{"compound": "Cu₄Al₄S₄Te₃Se", "space_group": "Pm, no. 6", "method": "DFT (r2SCAN)", "harmonic mean of the directional hole effective masses [m0]": 0.427, "mixing energy relative to CuAlSTe and CuAlSSe in the Ama2 structure [meV atom⁻¹]": -1.406}
{"compound": "Hg2GeTe4", "space_group": "Fmm2", "method": "DFT (r2SCAN)", "harmonic mean of the directional hole effective masses [m0]": 0.173, "experimental value": "Hg2GeTe4 (I-4): hole mass = 0.21 m_e (polycrystal, 323 K, density-of-states mass from Seebeck and Hall data)"}